DFT results

KMnPO₃F₃ (#14) was studied in r2SCAN+U, where its volume equals 13.3 Å³ per atom. In experiments on it, the volume is 13.12 Å³/atom (120 K, diffraction).
Within r2SCAN+rVV10, RbY₂AgSe₄ (#63) is found to have a volume of 27.1 Å³ per atom.
BaSn₃S₄ (#63) was studied in r2SCAN+rVV10, where its volume equals 28.0 Å³ per atom.
Hf3CrCo8 (R3m) was studied in r2SCAN meta-GGA, where its volume equals 13.3 Å³ per atom.
LiCdScBr₆ (#163) was studied in r2SCAN+rVV10, where its volume equals 27.1 Å³ per atom.
Within r2SCAN+rVV10, FrRb₂As (#63) is found to have a volume of 47.7 Å³ per atom.
Within r2SCAN meta-GGA, SrCu2GaAl (P4/nmm) is found to have a volume of 19.1 Å³ per atom.
Ca₁₆Si₁₇N₃₄ (#216) was studied in r2SCAN meta-GGA, where its volume equals 12.6 Å³ per atom.
Within r2SCAN+rVV10, AgPuBr₅ (#15) is found to have a volume of 32.7 Å³ per atom.
Within r2SCAN meta-GGA, La5Ge3C (P63/mcm) is found to have a volume of 27.4 Å³ per atom.
Within r2SCAN meta-GGA, RuRhPt₂ (#160) is found to have a volume of 14.5 Å³ per atom.
Within r2SCAN meta-GGA, LaMg9Ag2 (I41/amd) is found to have a volume of 22.7 Å³ per atom.
MgHfNi₄ (#216) was studied in r2SCAN meta-GGA, where its volume equals 13.0 Å³ per atom.
Cs₄HSeBr (#107) was studied in r2SCAN+rVV10, where its volume equals 40.4 Å³ per atom.
V6CoPt (Pm-3) was studied in r2SCAN meta-GGA, where its volume equals 13.1 Å³ per atom.
Within r2SCAN+U+rVV10, Cs₃RbV₂Br₉ (#12) is found to have a volume of 34.9 Å³ per atom.
MgCo6AsP3 (Amm2) was studied in r2SCAN meta-GGA, where its volume equals 11.5 Å³ per atom.
YCu₁₁Ga (#12) was studied in r2SCAN meta-GGA, where its volume equals 13.1 Å³ per atom.
Within r2SCAN meta-GGA, InGa₁₂Al₆ (#166) is found to have a volume of 18.5 Å³ per atom.
CaLaAuTe3 (C2/m) was studied in r2SCAN+rVV10, where its volume equals 31.6 Å³ per atom.
Ca₄ScTa₃N₈ (#166) was studied in r2SCAN meta-GGA, where its volume equals 12.2 Å³ per atom.
PrRe₂ (#194) was studied in r2SCAN meta-GGA, where its volume equals 19.7 Å³ per atom.
Within r2SCAN meta-GGA, BaCo₄As₁₂ (#204) is found to have a volume of 17.3 Å³ per atom.
Within r2SCAN meta-GGA, B₄CO₄ (#82) is found to have a volume of 6.7 Å³ per atom.
Within r2SCAN meta-GGA, KDyO₂ (#166) is found to have a volume of 16.0 Å³ per atom.
Within r2SCAN meta-GGA, La₂MgPd (#123) is found to have a volume of 28.2 Å³ per atom.
Within r2SCAN meta-GGA, LaRh₃Zn₂ (#191) is found to have a volume of 17.2 Å³ per atom.
Within r2SCAN+U+rVV10, CsK₂TiBr₆ (#1) is found to have a volume of 37.7 Å³ per atom.
TlYMo₂O₈ (#164) was studied in r2SCAN meta-GGA, where its volume equals 19.5 Å³ per atom.
Fr₂Pb₂S₃ (#199) was studied in r2SCAN+rVV10, where its volume equals 42.8 Å³ per atom.
NaMoH₂F₈ (#66) was studied in r2SCAN+U, where its volume equals 13.1 Å³ per atom.
Y₂Ir₃Cu (#166) was studied in r2SCAN meta-GGA, where its volume equals 17.4 Å³ per atom.